Simulation summary

| Compound | Symmetry | System | measured | Theory | Remark | Result |
|---|---|---|---|---|---|---|
| CdAlBiS | R3m, no. 160 | - | - | AK13 | doubtful | direction-averaged optical dielectric constant 8.195; directionally averaged long-wavelength refractive index 2.863 |
| Hf2NbS3Te3 | P3m1, no. 156 | - | - | r2SCAN+rVV10 | - | lowest optical-branch frequency at the BZ center (negative for an imaginary mode) 18.67 cm^-1 |
| Cd2HgZnTe4 | P3m1, no. 156 | +2.25% shear strain between [0001] and [11-20] | - | HISS | - | theoretical band gap E_g 1.33 eV |
| SrMgCu2 | R-3m, no. 166 | - | - | MACE-MPA-0 (machine-learned potential) | - | elastic tensor component C44 14.63 GPa; VRH Poisson's ratio 0.284; polycrystalline P-wave velocity 3.715 km s⁻¹; S-wave velocity of the polycrystalline material 2.041 km s⁻¹; Debye temperature (elastic) 235.8 K |
| Sr2ScNbO6 | R-3, no. 148 | - | - | DFT-r2SCAN | without LO-TO splitting | maximum zone-center phonon frequency (no LO-TO splitting) 821 cm^-1 |
| Hf4O2AsTe | P-6m2, no. 187 | - | - | SevenNet-l3i5 (machine-learned potential) | doubtful: it relaxed to a cell whose proportions differ from the given one's by over 8% | V/N 16.2 Å³ per atom |
| ilmenite-type magnesium metagermanate | - | -3% uniaxial strain along [0001], other dimensions held | unstrained MgGeO3 (Pbca): optical gap = 5.68 eV (polycrystal, 295 K, diffuse reflectance) | DFT-HSE06 | - | theoretical lowest direct band-gap energy E_dir 6.126 eV |
| Sr4SiGeO8 | F222, no. 22 | +1.5% shear strain between [100] and [001] | - | B3LYP | - | theoretical band gap E_g 5.54 eV |
| PbSi7C8 | R3m, no. 160 | - | - | DFT (LDA) | - | V/N 11.0 Å³ per atom |
| V2BC | Amm2, no. 38 | - | - | rev-vdW-DF2 | - | heat of formation -0.58 eV atom⁻¹ |
| Al2TeSe4 | I4/m, no. 87 | - | - | DFT (LDA) | - | V/N 24.1 Å³ per atom |
| Mg2Rh3In | Cmmm, no. 65 | -1.5% uniaxial strain along [100] | - | PET-OMat-S (machine-learned potential) | - | strain energy per atom 1.904 meV atom⁻¹; uniaxial tensile stress (negative in compression) -2.559 GPa |